First-principles data

* Cu2Zn(SO3)2·2H2O (space group P21/c, #14): r²SCAN volume per atom 10.3 Å³ per atom [measured: volume 10.44 Å³/atom (293 K, diffraction)]
* InPt2SrSb (space group P21/m, #11): r²SCAN volume per atom 23.2 Å³ per atom
* BaSiH6 (space group R-3m): r²SCAN volume per atom 10.8 Å³ per atom
* Al4Pt4Ba3 (space group Cmcm, #63): r²SCAN volume per atom 23.9 Å³ per atom
* Ta2Ru5ZnB2 (space group P4/mbm): r²SCAN volume per atom 12.7 Å³ per atom
* YbRe2O8 (space group P-3m1): r2SCAN+rVV10 volume per atom 15.1 Å³ per atom
* ordered Rb1.5Na0.5HgH4 (space group P-3m1, #164): r²SCAN volume per atom 18.9 Å³ per atom
* LaInSn2Br8 (space group P2/m): r2SCAN+rVV10 volume per atom 36.4 Å³ per atom